{"compound": "orthorhombic SiO₂", "space_group": "No. 33", "system": "shear strain of +0.75% between the [100] and [010] directions", "experimental value": "unstrained SiO2 (P42/mnm): optical gap = 8.75 eV (single crystal, 290 K, optical absorption threshold)", "method": "HSE06", "calculated direct band gap [eV]": 7.446}
{"compound": "ZrHfSi2", "space_group": "Pmmm", "method": "PBE", "electronic DOS in a window of about ±0.2 eV centered on the Fermi energy [states/eV per atom]": 0.452, "Fermi velocity averaged over the Fermi surface [10⁵ m/s]": 4.072}
{"compound": "monoclinic Y₆ScInN₈", "space_group": "No. 12", "method": "LDA", "electron band mass [m₀]": 0.26}
{"compound": "hexagonal Pt₂Zn₃", "space_group": "No. 194", "method": "PBEsol", "crystal density [g cm⁻³]": 11.57, "mean NN distance [Å]": 2.537, "lattice parameter a [Å]": 3.950, "cell length c [Å]": 12.45, "mean first-shell distance ⟨R⟩ for the Zn site [Å]": 2.771}